Calculated properties

| formula | symmetry | case | method | remark | result | lab value |
|---|---|---|---|---|---|---|
| ZrSnMg₂S₂O₄ | No. 87 | - | DFT-LDA | - | calculated band gap Eg 1.64 eV | - |
| MgZn3O4 | Pm | - | DFT (PBE) | - | calculated smallest valence-to-conduction band gap at the same k-point 1.270 eV | Mg0.25Zn0.75O (alloy, wurtzite, P63mc): band gap 3.8 eV (film, 300 K, optical absorption) |
| ordered Sn₀.₁Si₀.₄Ge₀.₅ | No. 82 | -1% uniaxial strain along [100] | HSE06@PBE | - | calculated band gap Eg 0.93 eV | - |
| Hg3AsSe4I | - | sheet, +1% biaxial strain in its plane | DFT-LDA | doubtful | conduction band minimum below the vacuum level 3.69 eV | - |
| B3 AlP | - | - | DFT (PBEsol) | without LO-TO splitting | ω_max(Γ) 436 cm-1 | zone-centre TO phonon 54.6 meV (300 K) |
| alpha-quartz SiO₂ | No. 154 | +2% uniaxial strain along [11-20], other dimensions held | DFT (PBE) | - | me* 0.59 m_e | SiO2 (amorphous): electron mass 0.5 m_e (film, tunnelling effective mass, thermally grown thin oxide, Fowler-Nordheim tunnelling) |
| ordered Mo₀.₇₅W₀.₂₅S₂ | No. 25 | - | PET-OMat-S (machine-learned potential) | doubtful: it includes the strain energy of another functional's geometry | E_f -0.85 eV atom⁻¹ | - |
| zinc-blende SiC | - | +3% uniaxial strain along [110] | DFT (PBEsol) | without LO-TO splitting | ω_max(Γ) 789 cm-1 | unstrained SiC (3C (zinc blende), F-43m): highest zone-centre phonon 797.5 cm⁻¹ (292 K, FTIR reflectance) |